DFT results

Compound & Space group & System & lab value & Method & Remark & Result \\
\hline
Hf3TiSi4 & Cmmm & - & - & MACE-MPA-0 (machine-learned potential) & - & lowest Γ-point phonon frequency excluding acoustic modes (imaginary reported as negative) 75.88 cm^-1 \\
ordered AlSb₀.₇₅P₀.₂₅ & P4̄3m, #215 & - & - & PBEsol & - & cell length a 5.989 angstrom; mass per unit volume 3.898 g cm⁻³; average nearest-neighbour interatomic distance 2.518 angstrom; minimum distance from Al to its nearest neighbors 2.439 angstrom; d_max from Al to its first coordination shell 2.649 angstrom \\
PtCd2Zn & P4/mmm & - & - & PBEsol & without LO-TO splitting & ω_max(Γ) 187 cm^-1 \\
ordered In₀.₇₅Ga₀.₂₅Te & P3m1, #156 & (0001) in-plane biaxial strain of -1% & - & PBE+D3(BJ) & doubtful: the gap is so narrow that the bands may be inverted & average electron effective mass 0.06 m₀ \\
intermetallic MnFePtNi & P4mm, #99 & (110) in-plane biaxial strain of -1.6% & - & PBEsol & - & net magnetization 1.83 Bohr magnetons per atom \\
titanium aluminum nitride (Ti₂AlN₃) & P3̄m1, #164 & external pressure of 8 GPa & - & PW91 & - & calculated electronic band gap 0.00 eV \\
gallium aluminum nitride (Ga₅AlN₆) & R3, #146 & - & - & GW (G0W0 from PBEsol) & - & calculated electronic band gap 3.57 eV \\
Ag₃Cl₂F & I4/mmm, #139 & - & - & PBEsol & - & ΔE_f -0.57 eV atom⁻¹ \\
intermetallic Pt₂NiCu₃ & Cm, #8 & (001) in-plane biaxial strain of -1% & - & PBEsol & - & d_max from Ni to its first coordination shell 2.817 angstrom; lattice strain Δd/d_0 of the (001) planes 0.792 % \\
Bi & C2/m & - & - & LDA & - & density of states within about 0.2 eV of the Fermi energy 0.579 states/eV per atom \\
CoZnOTe & R3m & +1% biaxial strain in the (0001) plane, other dimensions held & - & optB86b-vdW & - & density of states within about 0.2 eV of the Fermi energy 0.522 states/eV per atom; average band velocity magnitude at E_F 2.313 10⁵ m/s \\
zirconium tungsten molybdenum nitride (ZrWMo₄N₆) & P3m1, #156 & - & - & PET-MAD-S 1.6 (machine-learned potential) & - & incompressibility 295 GPa \\
Zr3Si3N8 & R3 & - & - & PET-OMat-S+D3(BJ) (machine-learned potential) & - & lowest Γ-point phonon frequency excluding acoustic modes (imaginary reported as negative) 105.4 cm^-1 \\
intermetallic Mn₂NiZnAl₄ & Pmmm, #47 & (001) biaxial strain, ε_∥ = -4.5%, ε_⊥ = 0 & - & SevenNet-0 (machine-learned potential) & - & E_strained − E_unstrained 53.69 meV atom⁻¹; mean in-plane normal stress in the tension-positive convention -14.83 GPa \\
ordered Mg₀.₅Zn₀.₅O & P6̄m2, #187 & - & - & PBEsol & - & lowest Γ-point phonon frequency excluding acoustic modes (imaginary reported as negative) 197.2 cm^-1; relative permittivity ε_r (electronic contribution, averaged over directions) 3.921; long-wavelength index of refraction (isotropic average) 1.980 \\
CrCuSeTe & P3m1, #156 & -1.6% uniaxial strain parallel to [0001] & - & MACE-MPA-0 (machine-learned potential) & - & E_strained − E_unstrained 0.815 meV atom⁻¹; σ (uniaxial, tension positive) -0.826 GPa \\
Ni & - & AFM stacking of FM (111) layers & Ni (Fm-3m): volume = 10.94 Å³/atom (293 K, diffraction) & PBE & - & mean atomic volume 10.8 Å³/atom \\
Na₂H₆SnSe₆ & - & 2D slab & - & PBE+D3(BJ) & - & ionisation energy 5.30 eV \\
Ir2GeSi & P21/m & - & - & MACE-MPA-0 (machine-learned potential) & - & mean atomic volume 15.1 Å³/atom \\
CdZn₂SeTe₂ & Cm, #8 & - & - & revTPSS & - & calculated electronic band gap 0.92 eV \\
Cu₂H₂OS & Pm, #6 & (001) in-plane biaxial strain of +0.8% & - & PBE & - & mean atomic volume 11.9 Å³/atom \\
gallium aluminum phosphide (GaAl₂P₃) & P3m1, #156 & (0001) in-plane biaxial strain of -0.8% & - & GFN1-xTB (tight binding) & - & E_strained − E_unstrained 1.211 meV atom⁻¹; mean in-plane normal stress in the tension-positive convention -1.164 GPa \\
trigonal Te & - & +3% uniaxial strain parallel to [11̄00] & unstrained Te (P3221): band gap = 0.33 eV & PBE+D3(BJ) & doubtful: the gap is so narrow that the bands may be crossed or inverted & calculated direct gap E_g,dir 0.095 eV \\
inverse Heusler Mn₂CoSi & - & - & - & PET-OMat-S (machine-learned potential) & - & ΔE_f -0.41 eV atom⁻¹ \\